PBEsol run on Ag2V3 [I4/mmm] (remark: without LO-TO splitting) finished: top optical phonon = 310 cm⁻¹
HSE06+D3 run on IBr3 [P-1], at 3 GPa (remark: without LO-TO splitting) finished: top optical phonon = 247 cm⁻¹
PET-OMAD-S+D3(BJ) (machine-learned potential) run on VLiMgO4 [Cmcm], at 5 GPa (remark: without LO-TO splitting) finished: top optical phonon = 928 cm⁻¹
r2SCAN+D3(BJ)-ATM run on Sr3PBr3 [Pm-3m] (remark: without LO-TO splitting) finished: top optical phonon = 200 cm⁻¹
HSE12 run on alpha-PdTi, +2.4% (100) biaxial strain (remark: without LO-TO splitting) finished: top optical phonon = 228 cm⁻¹
PBEsol run on CoAgP [F-43m] (remark: without LO-TO splitting) finished: top optical phonon = 304 cm⁻¹
r2SCAN run on CsSrH2F [P4/mmm], +2% biaxial strain in the (001) plane (remark: without LO-TO splitting) finished: top optical phonon = 960 cm⁻¹
PBEsol run on Ca2ZnSi [Amm2] (remark: without LO-TO splitting) finished: top optical phonon = 290 cm⁻¹
PET-MAD-S 1.6 (machine-learned potential) run on InPt2TiSr [I-4m2] (remark: without LO-TO splitting) finished: top optical phonon = 212 cm⁻¹
PBEsol run on ScLuB2O6 [R-3], [0001] axis strained by +1%, remaining dimensions unchanged (remark: without LO-TO splitting) finished: top optical phonon = 1222 cm⁻¹
rVV10 run on MgWS4 [C2/c] (remark: without LO-TO splitting) finished: top optical phonon = 460 cm⁻¹
r2SCAN run on A-type Gd2O3, +1.12% shear, axes [1-100] and [0001] (remark: without LO-TO splitting) finished: top optical phonon = 476 cm⁻¹ [measured: unstrained Gd2O3 (Ia-3): highest zone-centre phonon 569 cm⁻¹ (powder, Raman)]
rVV10 run on ordered In0.25Al0.75P0.75As0.25 [P3m1] (remark: without LO-TO splitting) finished: top optical phonon = 436 cm⁻¹
PBEsol run on Pt2Hf2Sr [I4/mmm] (remark: without LO-TO splitting) finished: top optical phonon = 172 cm⁻¹
PET-OMAD-S (machine-learned potential) run on AlZr5C2 [P-6m2] (remark: without LO-TO splitting) finished: top optical phonon = 560 cm⁻¹
r2SCAN run on InBiSe2 [R-3m] (remark: without LO-TO splitting) finished: top optical phonon = 131 cm⁻¹